1. Mg2Pb5S5Se2 (space group Cm, no. 8): AM05 calculated maximum bandgap in the neighbourhood of the Fermi energy 0.270 eV, calculated HOMO-LUMO energy gap ΔE_HL 0.270 eV
2. CdHg2Zn5S8 (space group P3m1), Sb substituting for S (site 5 of 8), 1 in 24: MS-B86bl calculated maximum bandgap in the neighbourhood of the Fermi energy 0.517 eV, calculated HOMO-LUMO energy gap ΔE_HL 0.000 eV
3. NaH2S2O4 (space group C2, no. 5): DSH calculated maximum bandgap in the neighbourhood of the Fermi energy 7.154 eV, calculated HOMO-LUMO energy gap ΔE_HL 7.154 eV
4. La2PoH4 (space group R-3m, no. 166), neutral interstitial La, cell size N_atoms = 49: HSE calculated maximum bandgap in the neighbourhood of the Fermi energy 0.780 eV, calculated HOMO-LUMO energy gap ΔE_HL 0.000 eV, net spin magnetic moment per cell 1 μB, maximum local spin moment 0.276 μB
5. AgInTe2 (space group I-42d), Sb substituting for In, 1 in 10: DD-r²SCANH calculated maximum bandgap in the neighbourhood of the Fermi energy 1.199 eV, calculated HOMO-LUMO energy gap ΔE_HL 1.199 eV; vs measured: undoped AgInTe2 (I-42d): band gap = 1.03 eV
6. CuAu-ordered copper aluminum selenide (space group P-4m2, no. 115), Ni replacing Cu, 1 in every 8 substituted: DD-r²SCANH (remark: doubtful) calculated maximum bandgap in the neighbourhood of the Fermi energy 1.818 eV, calculated HOMO-LUMO energy gap ΔE_HL 1.818 eV; vs measured: undoped CuAlSe2 (I-42d): band gap = 2.6 eV
7. LuScCu2O2Se2 (space group P4mm, no. 99): HSE calculated maximum bandgap in the neighbourhood of the Fermi energy 2.373 eV, calculated HOMO-LUMO energy gap ΔE_HL 2.373 eV
8. ditantalum pentoxide (space group Cmmm, no. 65), Sn replacing Ta, 1 in every 8 substituted: r²SCAN (remark: doubtful: the moment doesn't fit the electron count, so bands are partly filled on this k-mesh) calculated maximum bandgap in the neighbourhood of the Fermi energy 2.772 eV, calculated HOMO-LUMO energy gap ΔE_HL 0.000 eV; vs measured: undoped Ta2O5 (phase not stated): band gap = 4.0 eV
9. Li2BiSbTe4 (space group P2/m, no. 10): HSE calculated maximum bandgap in the neighbourhood of the Fermi energy 1.300 eV, calculated HOMO-LUMO energy gap ΔE_HL 1.300 eV
10. Si6Ge5Sn (space group Pm, no. 6), neutral Li interstitial defect, cell size N_atoms = 24: HSE calculated maximum bandgap in the neighbourhood of the Fermi energy 0.892 eV, calculated HOMO-LUMO energy gap ΔE_HL 0.000 eV
11. YCd2SbO6 (space group R3, no. 146), Mo replacing Sb, 1 in every 4 substituted: r²SCAN+D3(BJ)-ATM (remark: doubtful: the run may have ended in a false, metastable or unconverged electronic or spin state) calculated maximum bandgap in the neighbourhood of the Fermi energy 2.551 eV, calculated HOMO-LUMO energy gap ΔE_HL 0.000 eV
12. InAl3P2Sb2 (space group Cmm2, no. 35), neutral Al-on-In antisite, cell size N_atoms = 32: HSE calculated maximum bandgap in the neighbourhood of the Fermi energy 1.120 eV, calculated HOMO-LUMO energy gap ΔE_HL 1.120 eV
13. MgCd3Te4 (space group I-42m, no. 121), neutral vacant Te site, cell size N_atoms = 32: AM05 calculated maximum bandgap in the neighbourhood of the Fermi energy 1.007 eV, calculated HOMO-LUMO energy gap ΔE_HL 1.007 eV
14. In6ReSe7 (space group R3, no. 146), pair in the close arrangement: HSE calculated maximum bandgap in the neighbourhood of the Fermi energy 1.344 eV, calculated HOMO-LUMO energy gap ΔE_HL 1.344 eV, net spin magnetic moment per cell 4 μB, maximum local spin moment 1.488 μB
15. Li2MgZnN2 (space group R3m, no. 160), neutral vacant Li site (site 1 of 2), cell size N_atoms = 24: rMS-RPBEl calculated maximum bandgap in the neighbourhood of the Fermi energy 1.371 eV, calculated HOMO-LUMO energy gap ΔE_HL 0.000 eV
16. Ti4Pt4GeSi3 (space group R3m, no. 160), neutral Pt-on-Ti antisite (site 1 of 4), cell size N_atoms = 36: r²SCAN calculated maximum bandgap in the neighbourhood of the Fermi energy 0.386 eV, calculated HOMO-LUMO energy gap ΔE_HL 0.270 eV
17. K2AsHF6 (space group P1): HSE calculated maximum bandgap in the neighbourhood of the Fermi energy 6.574 eV, calculated HOMO-LUMO energy gap ΔE_HL 6.574 eV
18. LiNbO3-type zinc metatitanate, C replacing Zn, 1 in every 8 substituted: HSE calculated maximum bandgap in the neighbourhood of the Fermi energy 3.163 eV, calculated HOMO-LUMO energy gap ΔE_HL 0.000 eV, net spin magnetic moment per cell 2 μB, maximum local spin moment 0.539 μB; vs measured: undoped ZnTiO3 (R-3): band gap = 3.1 eV
19. In2PAs (space group Cm, no. 8): HSE12s calculated maximum bandgap in the neighbourhood of the Fermi energy 0.880 eV, calculated HOMO-LUMO energy gap ΔE_HL 0.880 eV
20. RbCa2Cl5 (space group Immm, no. 71): DD-RSH-CAM calculated maximum bandgap in the neighbourhood of the Fermi energy 8.153 eV, calculated HOMO-LUMO energy gap ΔE_HL 8.153 eV
21. dirubidium manganese tetrachloride (space group I4/mmm, no. 139), Br replacing Cl (next to 1 Mn), 1 in every 16 substituted: GGA-PBEsol calculated maximum bandgap in the neighbourhood of the Fermi energy 2.162 eV, calculated HOMO-LUMO energy gap ΔE_HL 2.162 eV
22. tritantalum pentanitride (space group Cmcm, no. 63): r²SCAN calculated maximum bandgap in the neighbourhood of the Fermi energy 1.595 eV, calculated HOMO-LUMO energy gap ΔE_HL 1.595 eV
23. rhombohedral dibismuth triselenide, Sc replacing Bi, with 25% scandium: DD-r²SCANH+SOC calculated maximum bandgap in the neighbourhood of the Fermi energy 0.480 eV, calculated HOMO-LUMO energy gap ΔE_HL 0.480 eV; vs measured: undoped Bi2Se3 (R-3m): band gap = 0.3 eV (298 K)
24. wurtzite GaP (space group P63mc), Bi substituting for Ga, 12.5% Bi: r²SCANh calculated maximum bandgap in the neighbourhood of the Fermi energy 0.762 eV, calculated HOMO-LUMO energy gap ΔE_HL 0.762 eV; vs measured: GaP (P63mc): band gap = 2.19 eV (nanostructure, film, 10 K, photoluminescence excitation)